With PBEsol, we obtain for SrZn₂GeP (space group I4mm) an average volume per atom of 20.2 Å3/atom. Calculations on ordered ZnSe₀.₁₂₅Te₀.₈₇₅ (space group P3m1) with Stillinger-Weber (force field) yield an average volume per atom of 27.6 Å3/atom. Calculations on LaYGa₂ (space group P4/mmm) with HISS yield an average volume per atom of 24.7 Å3/atom. With HSE06, we obtain for Zn3Sc2Os (space group P4/mmm) an average volume per atom of 16.9 Å3/atom. With HSE06, we obtain for palladium monogermanide (space group P2₁3) an average volume per atom of 15.6 Å3/atom. As measured, PdGe (Pnma) has a volume of 15.75 Å³/atom (diffraction). Calculations on Mn₂RuSi (space group F4̄3m) with OFR2 (remark: doubtful) yield an average volume per atom of 11.7 Å3/atom. With r²SCAN, we obtain for Y₂Ni₂CSi₂ (space group C2/m) (at 1.5 gigapascals) an average volume per atom of 15.3 Å3/atom. With r2SCAN-L, we obtain for KSnO₃ (space group P4mm) an average volume per atom of 16.6 Å3/atom. Calculations on CaCdAl₈O₁₄ (space group C2) with LDA yield an average volume per atom of 12.0 Å3/atom. With OFR2, we obtain for CeIrGa₃ (space group Fmm2) an average volume per atom of 18.5 Å3/atom. Calculations on YPt2Cu3 (space group Imm2) with PBEsol yield an average volume per atom of 15.4 Å3/atom. Calculations on In₂Ga₄AlSb₇ (space group Imm2) with PBEsol yield an average volume per atom of 30.3 Å3/atom. With LDA, we obtain for LaYP₂ (space group P4/mmm) an average volume per atom of 23.9 Å3/atom. Calculations on CaAuSb (space group P6₃mc) (uniaxial strain ε = -2.4% along [11̄00]) with PBEsol yield an average volume per atom of 23.6 Å3/atom. In experiments on unstrained CaAuSb (P63/mmc), the volume is 23.85 Å³/atom (diffraction). With PBEsol, we obtain for SnGePb (space group P3m1) an average volume per atom of 32.4 Å3/atom. With HSE06+D3(BJ), we obtain for 1T-platinum ditelluride an average volume per atom of 23.1 Å3/atom. Experimentally, it has a volume of 24.43 Å³/atom (diffraction). With PBEsol, we obtain for LaYTl₂S₄ (space group P2/m) (+0.8% isotropic strain within the (001) plane) an average volume per atom of 26.8 Å3/atom. Calculations on MgPd₂Al (space group Fm3̄m) with PBEsol yield an average volume per atom of 14.7 Å3/atom. With PET-OMat-S (machine-learned potential), we obtain for rock-salt lead telluride (space group Fm3̄m) an average volume per atom of 35.5 Å3/atom. Experiment gives it a volume of 33.61 Å³/atom (298 K, diffraction). With r²SCAN, we obtain for Si (space group Ia-3) (at 6 GPa) an average volume per atom of 17.3 Å3/atom. Measurements on Si (Ia-3) at ambient pressure find a volume of 18.26 Å³/atom (diffraction). Calculations on wurtzite-stannite MnCu₂SiS₄ with PBEsol yield an average volume per atom of 17.8 Å3/atom. Calculations on ordered Cd₀.₅Mg₀.₅S₀.₅Se₀.₅ (space group P4̄m2) with PET-MAD-S 1.6 (machine-learned potential) yield an average volume per atom of 25.6 Å3/atom. Calculations on Y4S (space group R-3m) with r²SCAN yield an average volume per atom of 29.5 Å3/atom. Calculations on AuCu₂Zn (space group I4̄m2) with WC yield an average volume per atom of 13.3 Å3/atom.